{"compound": "AgPb₃", "space_group": "I4/mmm", "system": "+1.5% (100) biaxial strain", "method": "r2SCAN meta-GGA", "density of states within about 0.2 eV of the Fermi level [states/eV per atom]": 0.395, "mean Fermi velocity [10⁵ m/s]": 10.45}
{"compound": "CePd₂Si₂", "space_group": "I4/mmm", "system": "-2.4% equibiaxial strain in (001), other strain components zero", "method": "PW91", "remark": "doubtful: it includes the strain energy of another functional's geometry", "energy relative to the unstrained cell [meV/atom]": 50.90}
{"compound": "AlB₅N₅P", "space_group": "Amm2", "method": "PBE+D3(BJ)", "electron effective mass [electron masses]": 0.47}
{"compound": "ZnTe", "space_group": "F-43m", "method": "DFT (PBEsol)", "shear modulus (Hill average) [GPa]": 24.46, "Young's modulus (Hill average) [GPa]": 63.22, "elastic constant C11 [GPa]": 71.98, "elastic constant C12 [GPa]": 40.24, "elastic constant C44 [GPa]": 32.68, "experiment": "shear modulus 23 GPa (polycrystal, 298 K), Young's modulus 61.1 GPa, C11 71.1 GPa (298 K), C12 40.78 GPa (cubic, single crystal, 298 K), C44 32.1 GPa"}
{"compound": "CrSn₂", "space_group": "P6₄22", "method": "PW91", "remark": "not the ground state", "density of states at the Fermi level [states/eV per atom]": 0.848, "largest spin moment on one atom [μB]": 3.108}
{"compound": "HfSnS4", "system": "sheet", "method": "HSE06 hybrid DFT", "ionization energy [eV]": 7.3}
{"compound": "InLiSe", "space_group": "P4/mmm", "method": "SevenNet-l3i5 (machine-learned potential)", "remark": "without LO-TO splitting", "highest zone-center phonon [cm⁻¹]": 252}
{"compound": "Ca2TiNbSe6", "space_group": "P-3m1", "method": "DFT (PBE)", "remark": "without LO-TO splitting", "highest zone-center phonon [cm⁻¹]": 297}
{"compound": "CsGeI₃", "space_group": "P4/mbm", "method": "r2SCAN+rVV10", "remark": "doubtful: differences from other cells or methods may come from unequal k-meshes, smearings or other settings", "calculated smallest direct gap [eV]": 0.601, "experiment": "CsGeI3 (R3m): band gap 1.63 eV"}
{"compound": "C36 Co₂Nb", "space_group": "P6₃/mmc", "system": "uniaxial strain ∥ [1-100]: +0.8%", "method": "r2SCAN meta-GGA", "density of states within about 0.4 eV of the Fermi level [states/eV per atom]": 1.425, "energy relative to the unstrained cell [meV/atom]": 0.733, "uniaxial stress, positive in tension [GPa]": 2.566}
{"compound": "petedunnite (CaZnSi2O6)", "space_group": "C2/c", "method": "DFT-LDA", "volume [Å³ per atom]": 11, "experiment": "volume 11.10 Å³/atom (298 K, diffraction)"}
{"compound": "β-N₄Si₃", "space_group": "P6₃/m", "system": "+1.5% equibiaxial strain in (0001), other strain components zero", "method": "PET-MAD-S 1.6 (machine-learned potential)", "energy relative to the unstrained cell [meV/atom]": 8.299, "mean in-plane stress, positive in tension [GPa]": 8.324}
{"compound": "NbSSe", "system": "sheet, in-plane strain: +1.5%, biaxial", "method": "GFN1-xTB (tight binding)", "remark": "without LO-TO splitting", "highest zone-center phonon [cm⁻¹]": 312}
{"compound": "ScSiV", "space_group": "Pnma", "method": "DFT (PBE)", "largest spin moment on one atom [μB]": 0.000}
{"compound": "Mn3Co2Ni", "space_group": "P4/mmm", "method": "SevenNet-l3i5 (machine-learned potential)", "lowest optical phonon at the zone centre (negative if imaginary) [cm⁻¹]": 38.41}
{"compound": "AlCe₂O₆Ru", "space_group": "P4/mmm", "method": "DFT (PBE)", "remark": "doubtful: it includes the strain energy of another functional's geometry", "formation energy [eV per atom]": -2.5}